First-principles data

Compound, Symmetry, Case, experimental value, Theory, Remark, Result
Ta2NbN3, Pmm2, +1% uniaxial strain along [010], -, DFT-PBEsol, -, DOS within ~0.4 eV of EF 0.117 states/eV per atom; energy relative to the unstrained structure 1.439 meV per atom; uniaxial normal stress (compression negative) 4.401 GPa
Co8MoTaTi2, "P3m1, no. 156", -, -, PET-OMat-S (machine-learned potential), -, ΔHf -0.2 eV per atom
AgCo, "P4/mmm, no. 123", -, -, LDA (VWN), -, DOS within ~0.2 eV of EF 1.290 states/eV per atom; near-EF spin polarization -75.46 %; max. atomic spin moment ms 1.712 μ_B
ZrPtAs2Cl2, P2/m, at 1.5 GPa, -, r2SCAN+D3(BJ), -, DOS within ~0.2 eV of EF 0.328 states/eV per atom
Al6Sb5As, "Pm, no. 6", -1.5% axial strain in the [100] direction, -, DFT-PBEsol, -, longest Al–X distance (X = first-shell neighbor) 2.682 Å; average transverse strain 0.394 %
ordered Zr0.75Ti0.25N, "R-3m, no. 166", biaxially strained by -1% in the (0001) plane, -, DFT-PBEsol, -, strain component in the direction normal to (0001) 0.844 %
ZrNbRu2Si2, Pm, "+2% biaxial strain in the (010) plane, other dimensions held", -, DFT-PBEsol, -, DOS within ~0.4 eV of EF 0.677 states/eV per atom; energy relative to the unstrained structure 17.52 meV per atom; mean biaxial stress (tension positive) 9.061 GPa
Nb, "Im-3m, no. 229", -, -, DFT-r2SCAN, -, DOS within ~0.2 eV of EF 1.436 states/eV per atom; average vF 5.844 10⁵ m/s
SnTiS4, -, two-dimensional crystal, -, RPBE, -, EA 6.3 eV
TiRuO4, Cmmm, -3% biaxial strain in the (100) plane, -, DFT-PBE, -, magnetization M 0.2 μB per atom
Lu2Ge2O5, P-3m1, at 6 GPa, -, HSE06@PBE, -, computed smallest direct gap 1.744 eV
PtCoTi2Si2, "P21/m, no. 11", +3.6% axial strain in the [100] direction, -, DFT-PBEsol, -, longest Si–X distance (X = first-shell neighbor) 2.740 Å; average transverse strain -0.983 %
ZrLaC4, "P-1, no. 2", at the lattice parameters of CaZrC4, -, DFT-PBEsol, -, "nearest-neighbor distance averaged over all atoms 1.664 Å; ⟨dNN⟩ (La site, 10-fold coordination) 2.686 Å"
YNbC2, R-3m, -, -, MACE-MPA-0 (machine-learned potential), -, ΔHf -0.5 eV per atom
InGaSSe, P3m1, +1.5% biaxial strain in the (0001) plane, -, HSE06@PBE, -, computed smallest direct gap 1.130 eV
Al2BiLaO6, "R32, no. 155", -, -, DFT-PBEsol, without LO-TO splitting, maximum zone-center phonon frequency (no LO-TO splitting) 734 1/cm
SiO2, "Pna21, no. 33", +0.8% axial strain in the [001] direction, unstrained SiO2 (P42/mnm): highest zone-centre phonon = 966.2 cm⁻¹ (Raman), MACE-MPA-0 (machine-learned potential), without LO-TO splitting, maximum zone-center phonon frequency (no LO-TO splitting) 1159 1/cm
YRbOSe, "Pmm2, no. 25", -, -, MACE-MPA-0 (machine-learned potential), doubtful: it relaxed to a cell whose proportions differ from the given one's by over 8%, wavenumber of the lowest-lying optical phonon at the Brillouin zone centre (negative if imaginary) 27.30 1/cm
TiSc3N4, "Pm-3m, no. 221", -, -, RPBE, -, wavenumber of the lowest-lying optical phonon at the Brillouin zone centre (negative if imaginary) 197.1 1/cm
ordered Hg0.25Zn0.75Te, "P3m1, no. 156", biaxially strained by -1.5% in the (11-20) plane, -, DFT-PBEsol, -, computed bandgap 0.4 eV
Ti, "P6/mmm, no. 191", "+1.6% (11-20) biaxial strain, out-of-plane dimension fixed", -, GFN1-xTB (tight binding), -, energy relative to the unstrained structure 10.41 meV per atom; mean biaxial stress (tension positive) 4.734 GPa
ordered Hf0.5Zr0.5S2, -, "two-dimensional crystal, biaxially strained in plane by -3%", -, PW91, -, EA 5.4 eV
Ge3Si3N8, R3, -, -, HSE06@PBE, -, computed bandgap 4.7 eV
RuNi, "R-3m, no. 166", -, -, DFT-PBEsol, -, DOS within ~0.2 eV of EF 1.445 states/eV per atom; average vF 3.190 10⁵ m/s